Computed values

compound, space group, case, theory, remark, V/N [Å3/atom], experiment
trigonal Ti₂ZrS₄Se₂, "P3m1, trigonal", +1% isotropic strain within the (0001) plane, rVV10, -, 22, -
tetragonal Sr₄PbS₅, "I4/m, tetragonal", -, LDA, -, 26, -
monoclinic AcLaTl₂Se₄, "P2/m, monoclinic", -, PBEsol, -, 32, -
orthorhombic Tl₃In₂P₃S₃, "Pmm2, orthorhombic", -, r²SCAN, -, 28, -
hexagonal Ni₃Ge, "P6₃/mmc, hexagonal", -, PET-OMat-S (machine-learned potential), -, 11, -
trigonal Zr₃STe₅, "P3m1, trigonal", -, LDA, -, 26, -
rhombohedral Pb₄SnSTe₄, "R-3m, rhombohedral", +2% isotropic strain within the (10-10) plane, r²SCAN, -, 33, -
trigonal InAl₂P₂Sb, "P3m1, trigonal", +3.6% isotropic strain within the (0001) plane, PET-OMAD-S (machine-learned potential), -, 26, -
tetragonal Mg₅O₂Te₃, "I-4m2, tetragonal", -, r²SCAN, -, 23, -
RbPSe3, Immm, -, PBEsol, -, 30, "RbPSe3 (P3121): volume = 29.22 Å³/atom (100 K, diffraction)"
tetragonal MgSn₈, "I4/mmm, tetragonal", -, HSE06, -, 26, -
Ni5Ge, Cmmm, -, r²SCAN, -, 11, -
hexagonal Cd₂MnS₃, "P6₃mc, hexagonal", +2% isotropic strain within the (11-20) plane, HSE06, not the ground state, 25, -
rock-salt PbSe, "Fm-3m, cubic", -, r²SCAN, -, 29, "volume = 28.45 Å³/atom (120 K, diffraction)"
Bi6O8S, R-3, -, r²SCAN, -, 19, -
trigonal ordered GaP₀.₅As₀.₅, "P3m1, trigonal", -, vdW-DF3-opt1, -, 21, -